Calculated properties

Compound & Space group & Theory & Cell volume per atom [Å3/atom] & experiment \\
\hline
La6CrO12 & R-3 & DFT-r2SCAN & 15.6 & - \\
InO$_4$N & #14 & rev-vdW-DF2 & 13.0 & - \\
half-Heusler SnPdHf & - & DFT-r2SCAN & 21.0 & volume = 20.83 Å³/atom (diffraction) \\
CuK$_3$GeSi$_3$ & #31 & DFT-r2SCAN & 28.3 & - \\
NbZrSr$_2$Rb$_4$O$_7$N & #7 & r2SCAN+rVV10 & 17.1 & - \\
GeSiS$_3$ & #7 & r2SCAN+rVV10 & 24.3 & - \\
Fe$_8$LaCa$_3$As$_8$ & #123 & DFT-r2SCAN & 18.7 & - \\
Ir$_2$SnO$_6$ & #51 & DFT-r2SCAN & 11.1 & - \\
Mn4VS5 & I4/m & r2SCAN+rVV10 & 16.8 & - \\
TiMnN$_2$ & #164 & DFT-r2SCAN & 9.5 & - \\
NbTl$_3$O$_4$ & #31 & DFT-HSE06 & 23.5 & - \\
SiSe$_2$ & #122 & DFT-r2SCAN & 26.5 & SiSe2 (Ibam): volume = 28.28 Å³/atom (diffraction) \\
Al$_2$Cd$_2$O$_5$ & #9 & DFT-r2SCAN & 11.1 & - \\
PaGaCs$_2$Se$_5$ & #12 & r2SCAN+rVV10 & 34.9 & - \\
Pd$_2$Te$_3$S & #4 & r2SCAN+rVV10 & 25.0 & - \\
Cd$_3$Hg$_7$AgGdTe$_4$Se$_8$ & #1 & r2SCAN+rVV10 & 31.0 & - \\
TaMgLi$_3$O$_5$ & #2 & DFT-r2SCAN & 9.4 & - \\
WTi$_2$O$_6$ & #162 & r2SCAN+U & 10.7 & - \\
HgK$_2$O$_2$ & #139 & r2SCAN+D4 & 21.0 & volume = 21.42 Å³/atom (diffraction) \\
CoFeWTaGeSi & #25 & DFT-r2SCAN & 14.6 & - \\
W$_2$NaN$_3$ & #194 & DFT-r2SCAN & 10.5 & - \\
TaSc$_2$S$_6$ & #148 & r2SCAN+D4 & 21.2 & - \\
Co$_3$Fe$_2$TaSb$_3$ & #44 & DFT-r2SCAN & 16.7 & - \\
PtY$_3$ & #62 & DFT-r2SCAN & 28.1 & - \\